Formula & Space group & Case & Functional & Remark & Result & observed \\
\hline
CuNiTi$_4$ & P4/mmm & P = 4 GPa & HISS & - & DOS within ~0.2 eV of E$_F$ 0.463 states/eV per atom & - \\
FePt & Pm-3m & - & PBEsol & not the ground state & net magnetization 1.70 Bohr magnetons per atom & FePt (P4/mmm): saturation moment per atom = 1.7 μB (magnetization) \\
Fe$_3$GaPt$_4$ & Pmmm & - & PBEsol & - & lowest optical phonon frequency at Γ (imaginary shown as negative) 48.00 cm-1 & - \\
Cr2S3Se & P3m1 & +1% biaxial strain in the (0001) plane, other dimensions held & HSE06+D3(BJ) & - & theoretical E$_g$ 0.50 eV & - \\
La$_2$Mg$_3$O$_6$ & R3m & - & PBEsol & doubtful & mean clamped-ion dielectric constant 4.010; directionally averaged long-wavelength refractive index 2.002 & - \\
AgMnTe$_2$Tl & F222 & P = 0.5 GPa & PBEsol & - & net magnetization 0.00 Bohr magnetons per atom & - \\
PbSe$_6$Sr$_5$ & P$\bar{3}$1m & - & GAM & - & bulk modulus 37 GPa & - \\
AgHf & P4/nmm & - & LDA & - & DOS within ~0.2 eV of E$_F$ 0.522 states/eV per atom; average band velocity magnitude at E$_F$ 5.109 10⁵ m/s & - \\